Calculated properties

formula	space group	system	functional	remark	result	measured
Mg3Zn3S5Se	P3m1	uniaxial strain ε = -1.5% along [11-20]	LAK	-	hole effective mass (harmonic mean over directions) 0.528 m0	-
TaTi3Si4	Pmmm	-	RPBE	-	electronic DOS in a window of about ±0.2 eV centered on the Fermi energy 0.601 states/eV per atom	-
1T-hafnium(IV) sulfide	-	-1% (0001) biaxial strain	PBE0	-	calculated Eg^dir 3.414 eV	-
Ta6NbC7	R-3m	-1% (0001) biaxial strain	PET-MAD-S 1.6 (machine-learned potential)	-	E_strain 2.456 meV atom⁻¹; mean in-plane stress (negative in compression) -3.576 GPa	-
Ba3GaPO7	P63mc	-	r²SCAN	-	density 4.815 g cm⁻³; mean nearest-neighbor separation 1.875 Å; lattice parameter a 5.900 Å; unit cell dimension c 14.29 Å; mean bond length between the Ga site and its 3 nearest neighbours 1.767 Å	-
PtFe	R-3m	-1% biaxial strain in the (0001) plane	PBEsol	not the ground state	mean atomic volume 13 Å³ per atom	unstrained PtFe (P4/mmm): volume = 13.80 Å³/atom (diffraction)
4H-carborundum	-	+1.6% (0001) biaxial strain	HSE06@PBE	-	calculated Eg^dir 4.383 eV	unstrained SiC (3C, F-43m): smallest direct gap = 6.0 eV (298 K)
Li2BiSbF12	P-1	-	PET-MAD-S 1.6 (machine-learned potential)	-	mean atomic volume 13 Å³ per atom	-
B1 lithium chloride	-	+1% (001) biaxial strain	PBEsol	without LO-TO splitting	ω_max(Γ) 224 cm^-1	LiCl (Fm-3m): highest zone-centre phonon = 201 cm⁻¹ (film, far-infrared transmission)
Pb3GeSn2	Imm2	-	SCAN	-	formation enthalpy 0.1 eV/atom	-
Nb2Ta2CN3	Cmmm	-	PET-MAD-S 1.6 (machine-learned potential)	without LO-TO splitting	ω_max(Γ) 757 cm^-1	-
MgSn3O4	Pm	-	PBEsol	-	calculated Eg^dir 1.118 eV	-
InGaAl2As2Sb2	Pm	+1.2% biaxial strain in the (001) plane	SevenNet-l3i5 (machine-learned potential)	-	E_strain 2.126 meV atom⁻¹; mean in-plane stress (negative in compression) 0.997 GPa	-
NiPd	P63/mmc	-	PBE	-	ħω_p,c 5.383 eV; direction-averaged ρλ 5.832 10⁻¹⁶ Ω m²; resistivity–mean free path product in the basal plane 5.777 10⁻¹⁶ Ω m²; (ρλ)_c 5.947 10⁻¹⁶ Ω m²	-
Ta4VN5	P-6m2	-0.8% (0001) biaxial strain	SCAN	-	mean atomic volume 10 Å³ per atom	-
ZrWGe4	P2	-	PBE	-	mean atomic volume 17 Å³ per atom	-
SnV3O7	P21/m	-	PBE+U	-	largest local spin magnetic moment μ_spin 1.090 Bohr magnetons	-
Ba2ZrSnO6	P4/mmm	+3.6% biaxial strain in the (110) plane, other dimensions held	PBEsol	-	E_strain 38.28 meV atom⁻¹; mean in-plane stress (negative in compression) 11.15 GPa	-
beryllium	P63/mmc	-	PBEsol	doubtful	electronic DOS in a window of about ±0.2 eV centered on the Fermi energy 0.059 states/eV per atom	-
K3GdAs2S8	C2/c	-	PBE+U	-	largest local spin magnetic moment μ_spin 6.870 Bohr magnetons	-
ordered Hf0.75Zr0.25Se2	C2/m	-2% (100) biaxial strain	r2SCAN+D3(BJ)	doubtful	average electron effective mass 0.41 m0	-
W3VS7Se	P3m1	+2% biaxial strain in the (0001) plane	PBE+D3(BJ)	-	lattice parameter a 3.230 Å; unit cell dimension c 23.92 Å; density 6.957 g cm⁻³; mean nearest-neighbor separation 2.416 Å; minimum first-shell distance around Se 2.536 Å; distance from Se to its farthest first-shell neighbor 2.536 Å	-
FePdB	Ima2	-	PBEsol	-	mean atomic volume 10 Å³ per atom	-
hexagonal cadmium(II) telluride	-	-	PBE	-	average electron effective mass 0.06 m0	CdTe (zincblende, F-43m): electron mass = 0.11 m_e (300 K)
Fe3Ag	Pm-3m	-	PBE	without LO-TO splitting	ω_max(Γ) 299 cm^-1	-
SnSSe	P2/m	+3% [001] uniaxial strain, lateral dimensions fixed	PBE+D3(BJ)	doubtful: the pseudopotential, basis or grid may have caused an error	lowest optical phonon frequency at Γ (imaginary shown as negative) 61.52 cm^-1	-
ordered KCl0.5Br0.5	R-3m	biaxially strained by +1.6% in the (0001) plane, cell otherwise fixed	PBEsol	-	calculated Eg^dir 4.274 eV	-
ordered W0.5Mo0.5Se2	P-6m2	-	HSE06@PBE	-	calculated electronic band gap 1.2 eV	W0.5Mo0.5Se2 (monolayer, P63/mmc): optical gap = 1.57 eV (monolayer, 300 K, photoluminescence)
KLaTi2O6	Amm2	-	GW (G0W0 from PBEsol)	-	calculated Eg^dir 4.031 eV	-
Cr2Fe2Ni	Fmm2	-	PET-OMat-S (machine-learned potential)	-	formation enthalpy 0.0 eV/atom	-
NaRb3H4	Pmmm	-1% uniaxial strain along [010]	CHGNet 0.3.0 (machine-learned potential)	-	mean atomic volume 23 Å³ per atom	-
Mg5Zn2O7	C2/m	+4.5% [010] uniaxial strain, lateral dimensions fixed	r²SCAN	-	lowest optical phonon frequency at Γ (imaginary shown as negative) 140.6 cm^-1; mean clamped-ion dielectric constant 3.482; directionally averaged long-wavelength refractive index 1.866	-